Calculated properties

| Compound | Space group | Case | Functional | Remark | Result | experimental value |
|---|---|---|---|---|---|---|
| CaAuP | P63/mmc | - | BEEF-vdW | - | volume 21.7 Å³ per atom | volume 20.47 Å³/atom (diffraction) |
| Ni2Al | Cmc21 | - | EAM (force field) | without LO-TO splitting | highest zone-center phonon frequency 387 cm⁻¹ | - |
| Ge5Si | I-4m2 | - | DFT (r2SCAN) | - | volume 22.3 Å³ per atom | - |
| Zr4V3CrGe4 | C2/m | at a pressure of 5 GPa | DFT (LDA) | - | density of states within about 0.4 eV of the Fermi level 0.531 states/eV per atom | - |
| Sr2Zn3O5 | Immm | - | DFT-PBEsol | - | lattice constant a 3.339 Å; lattice constant b 4.193 Å; lattice constant c 18.23 Å; density 5.872 g/cm³; mean distance to the nearest neighbour 2.104 Å | - |
| Ba2CuAgCd2S5 | Cm | - | GW (G₀W₀@r2SCAN) | - | calculated band gap 1.89 eV | - |
| Hg3BiClI2 | Pm | - | PBEsol+SOC | - | volume 36.2 Å³ per atom | - |
| CoIr3Sb4Te4 | R3 | (0001) biaxial strain, ε = +1.2% | DFT (LDA) | - | calculated band gap 0.45 eV | - |
| ScGaO3 | Pcca | - | N12-SX | - | calculated smallest direct gap 5.645 eV | - |
| Co3N | P6322 | -1.5% biaxial strain in the (11-20) plane | DFT-PBEsol | - | lattice constant a 4.433 Å; lattice constant c 4.209 Å; density 8.716 g/cm³; mean distance to the nearest neighbour 1.834 Å; shortest distance from N to its first shell of neighbours 1.834 Å; longest distance from N to its first shell of neighbours 1.850 Å | unstrained Co3N (hexagonal close-packed): density 7.92 g/cm³ |
| Pt7Sn | Fm-3m | - | DFT (r2SCAN) | - | electron-phonon coupling constant λ 0.408; electrons' mean free path at 300 K 3.413 nm | - |
| Ti2Co3NiAl6 | I4mm | at a pressure of 1.5 GPa | HISS | - | calculated band gap 0.00 eV | - |
| ordered Mg0.2Zn0.8Se0.6Te0.4 | Cm | (001) biaxial strain, ε = +2% | DFT-PBEsol | - | energy relative to the unstrained cell 4.835 meV/atom; mean in-plane stress, positive in tension 1.507 GPa | - |
| Lu3O4Br | P4/mmm | - | HISS | - | calculated smallest direct gap 3.543 eV | - |
| Zr6Ti4MgAg | I4/mmm | - | r2SCAN+rVV10 | - | formation energy 0.02 eV per atom | - |
| KNaZnS2 | C2/c | - | DFT (r2SCAN) | - | volume 24.5 Å³ per atom | - |